Computed values

formula	symmetry	functional	lattice parameter along the a axis [Å]	experiment
pyrite-type manganese diselenide	Pa-3	HSE	6.452	a = 6.43 Å (cubic)
cubic trihafnium tetranitride	-	r2SCAN+D3	6.682	a = 6.701 Å (diffraction)